DFT results

At the DFT-PBEsol level, SnPbSi2 (space group R3m) shows a near-Fermi-level density of states (DOS, window half-width ≈ 0.4 eV) of 0.235 states/eV per atom and an ω_max(Γ) of the simulation cell of 435.1 cm-1.

At the DFT-PBEsol level, tetragonal Mo₅WCo₂ (space group P4̄m2) shows an excess enthalpy over a mechanical mixture of Pm3̄n Mo₃Co and Pm3̄n W₃Co of -2.345 meV atom⁻¹, a VRH Poisson's ratio of 0.303, a longitudinal sound speed in the polycrystalline material of 6.204 km/s, a transverse elastic wave velocity in the polycrystal of 3.295 km/s and a Debye temperature (elastic) of 453.1 K.

At the GFN1-xTB (tight binding) level, trigonal GaAl₂As₃ (space group P3m1) shows a volume per atom of 22 Å³ per atom.

According to HISS, rhombohedral Mg₃CdGe₈ (space group R3̄m) has a calculated band gap of 0.0 eV.

According to rSCAN, tetragonal MnAl₂ (space group P4/mmm) (fixed MnGa₂ cell) has a magnetic moment per atom of 0.6 Bohr magnetons per atom.

At the DFT-HSE06 level, tetragonal WOCl₄ (space group I4) shows a calculated band gap of 2.6 eV.

At the PBEsol+D3(BJ) level, trigonal GeGaSbS (space group P3m1) (remark: doubtful: it relaxed to a cell whose proportions differ from the given one's by over 8%) shows a volume per atom of 24 Å³ per atom.

At the r²SCAN+D3(BJ) level, monoclinic ZrS₃ (space group P2₁/m) shows a unit cell dimension a of 5.134 Å, a unit-cell edge length b of 3.633 Å, a lattice parameter c of 8.984 Å, a density of 3.744 g/cc, a ⟨d_NN⟩ of 2.332 Å and a conventional unit-cell parameter β of 97.27 deg. In experiments on it, a = 5.12, b = 3.62, c = 8.98 Å (powder X-ray diffraction, on the paper's own axes) and the density is 3.66 g/cm³ (monoclinic, 298 K).

At the AM05 level, tetragonal BeGeN₂ (space group I4̄2d) shows a calculated minimum direct band gap of 3.135 eV. Experimentally, BeGeN2 (Pmc21) has a band gap of 4.9 eV (powder, diffuse reflectance).

At the HISS level, ThCr2Si2-type LaCo₂Si₂ shows a near-Fermi-level density of states (DOS, window half-width ≈ 0.2 eV) of 0.238 states/eV per atom.

At the DFT-HSE06 level, HfZrNbTe6 (space group P3m1) (+0.8% biaxial strain in the (0001) plane) shows a near-Fermi-level density of states (DOS, window half-width ≈ 0.2 eV) of 0.351 states/eV per atom.

At the DFT-HSE06 level, rhombohedral Cd₂Mg₃S₃Se₂ (space group R3m) shows a volume per atom of 25 Å³ per atom.

According to DFT-HSE06, C15 TaV₂ (remark: doubtful: it includes the strain energy of another functional's geometry) has a ΔE_f of -0.2 eV atom⁻¹.

At the mBEEF level, orthorhombic Pb₄GeSn₃ (space group Cmm2) (uniaxial strain ε = +3.6% along [001]) shows a calculated band gap of 0.0 eV.

According to DFT (LDA), orthorhombic NbPt (space group Amm2) has a near-Fermi-level density of states (DOS, window half-width ≈ 0.2 eV) of 1.056 states/eV per atom.

According to DFT-HSE06, BiS2 (space group C2/c) has a calculated minimum direct band gap of 1.167 eV.

At the DFT-PBEsol level, rhombohedral GaAlNP (space group R3m) (external pressure of 6 GPa) shows a lowest optical phonon frequency at Γ (imaginary shown as negative) of 110.7 cm-1.

At the TASK level, rhombohedral Cd₄HgSSe₄ (space group R3m) shows an average electron effective mass of 0.12 mₑ.

At the DFT-PBEsol level, monoclinic PdP₂ (space group C2/c) (remark: without LO-TO splitting) shows a highest-frequency Γ mode without LO–TO splitting of 458 cm-1.

At the DFT-r2SCAN level, monoclinic Ag₂ZnSiS₂TeSe (space group Cm) shows a density of 5.083 g/cc, a ⟨d_NN⟩ of 2.346 Å, a unit cell dimension a of 8.052 Å, a unit-cell edge length b of 7.634 Å, a lattice parameter c of 7.347 Å and a conventional unit-cell parameter β of 123.0 deg.

According to DFT (LDA), tetragonal TbOs₂Si₂ (space group I4/mmm) has a near-Fermi-level density of states (DOS, window half-width ≈ 0.4 eV) of 1.905 states/eV per atom and a maximum atom-resolved spin moment of 5.898 μB. As measured, it has an ordered moment of 8.85 μB (for Tb).

At the PET-OMAD-S (machine-learned potential) level, trigonal Zr₄S₂Se₅Te (space group P3m1) (remark: doubtful: it includes the strain energy of another functional's geometry) shows a ΔE_f of -1.3 eV atom⁻¹.

At the DFT-r2SCAN level, rhombohedral GaAlN₂ (space group R3̄m) (external pressure of 4.5 GPa) shows a unit cell dimension a of 2.905 Å, a lattice parameter c of 14.24 Å, a density of 5.967 g/cc, a ⟨d_NN⟩ of 2.040 Å, a minimum distance from N to its nearest neighbors of 2.026 Å and a longest N bond length in the first coordination shell of 2.085 Å.

At the SevenNet-l3i5 (machine-learned potential) level, orthorhombic NbTiMo₄ (space group Cmmm) shows a Hill shear modulus of 41.96 GPa, a Hill-averaged Young's modulus of 118.0 GPa, a VRH Poisson's ratio of 0.407, a longitudinal sound speed in the polycrystalline material of 5.474 km/s, a transverse elastic wave velocity in the polycrystal of 2.172 km/s and a Debye temperature (elastic) of 288.9 K.